Simulation summary

## TiNi<sub>5</sub> in #12
MEAM (force field) results
volume per atom: 11.6 Å³ per atom

## Nb<sub>2</sub>InO<sub>6</sub> in #12, external pressure of 16 GPa
PBEsol results
volume per atom: 11.7 Å³ per atom

## rhombohedral graphite (carbon), -0.75% uniaxial deformation along [11-20]
GFN1-xTB (tight binding) results
volume per atom: 8.5 Å³ per atom
expt.: unstrained C (R-3m): volume = 8.74 Å³/atom (diffraction)

## Cs<sub>6</sub>OSe<sub>2</sub> in #164, external pressure of 1.5 GPa
PET-OMAD-S (machine-learned potential) results
volume per atom: 33.8 Å³ per atom

## Hg<sub>5</sub>ZnS<sub>4</sub>TeSe in #6
Stillinger-Weber (force field) results
volume per atom: 26.0 Å³ per atom

## OsTeSe in P2/m
PET-OMat-S (machine-learned potential) results
volume per atom: 21.5 Å³ per atom

## BaSrIn<sub>4</sub>O<sub>8</sub> in #6, external pressure of 8 GPa
PBEsol results
volume per atom: 14.2 Å³ per atom

## Cd<sub>2</sub>B<sub>2</sub>SiO<sub>7</sub> in #113
PBEsol results
volume per atom: 10.0 Å³ per atom

## Ta<sub>4</sub>Ir<sub>5</sub>P<sub>5</sub> in #82, external pressure of 2 GPa
r²SCAN results
volume per atom: 17.7 Å³ per atom

## C32H34N2O2S2 in P-1
r2SCAN+rVV10 results
volume per atom: 8.9 Å³ per atom
expt.: volume = 9.44 Å³/atom (173 K, diffraction)

## CoCuAl12 in R-3
PBEsol results
volume per atom: 15.0 Å³ per atom

## CsGeTaS<sub>5</sub> in #2, (001) biaxial strain, ε = +2.4%
r²SCAN results
volume per atom: 28.3 Å³ per atom

## In<sub>2</sub>Al<sub>5</sub>Sb<sub>6</sub>As in #160
r²SCAN results
volume per atom: 30.1 Å³ per atom

## Ti4Mn3Ru in Pmmm, -0.8% biaxial strain in the (001) plane
PET-OMat-S (machine-learned potential) results
volume per atom: 13.6 Å³ per atom

## LaIrGe<sub>2</sub> in #63
rev-vdW-DF2 results
volume per atom: 21.4 Å³ per atom

## TiZnPb2 in P4/mmm
r²SCAN results
volume per atom: 21.9 Å³ per atom

## CuAu-type copper indium sulfide, -1% uniaxial deformation along [110]
MS2 results
volume per atom: 21.2 Å³ per atom
expt.: unstrained CuInS2 (I-42d): volume = 21.04 Å³/atom (diffraction)

## Pd<sub>3</sub>Al<sub>2</sub>Sn<sub>3</sub> in #166
PET-OMAD-S (machine-learned potential) results
volume per atom: 18.2 Å³ per atom

## BeCdSnO<sub>4</sub> in #82
MACE-MPA-0 (machine-learned potential) results
volume per atom: 13.9 Å³ per atom

## V<sub>2</sub>Ni in #139
PET-OMat-S (machine-learned potential) results
volume per atom: 12.7 Å³ per atom

## silver metasilicate in #19, -0.8% uniaxial deformation along [010]
PBEsol results
volume per atom: 13.2 Å³ per atom
expt.: unstrained Ag2SiO3 (P212121): volume = 13.35 Å³/atom (diffraction)

## CuNbO3 in C2/m, +4.5% uniaxial strain along [100]
PBEsol results
volume per atom: 14.2 Å³ per atom
expt.: unstrained CuNbO3 (C2/m): volume = 13.54 Å³/atom (diffraction)

## AuS<sub>2</sub>I in #20
r2SCAN+rVV10 results
volume per atom: 28.6 Å³ per atom

## Li<sub>3</sub>VTe<sub>4</sub> in #215
r²SCAN results
volume per atom: 35.6 Å³ per atom

## Ir3Ni in P4/mmm
PET-OMat-S (machine-learned potential) results
volume per atom: 13.6 Å³ per atom

## U2Hf in P6/mmm
HSE06 results
volume per atom: 20.4 Å³ per atom

## BaNiPdP4 in I-4m2, -0.5% uniaxial strain along [100]
r²SCAN results
volume per atom: 18.7 Å³ per atom

## Sc4PtAg2Ga in R-3m
HSE12s results
volume per atom: 19.2 Å³ per atom

## Hf<sub>2</sub>NiRh in #123
PBEsol results
volume per atom: 16.1 Å³ per atom

## SnSi<sub>3</sub>As<sub>4</sub>S<sub>4</sub> in #1
PET-OMat-S+D3(BJ) (machine-learned potential) results
volume per atom: 23.8 Å³ per atom

## chalcopyrite-type zinc silicon phosphide, (001) biaxial strain, ε = +1.6%
HSE06 results
volume per atom: 19.4 Å³ per atom

## WSe2 in P-6m2, at 8 GPa
LDA results
volume per atom: 19.1 Å³ per atom
expt.: WSe2 (P63/mmc) at ambient pressure: volume = 20.26 Å³/atom (diffraction)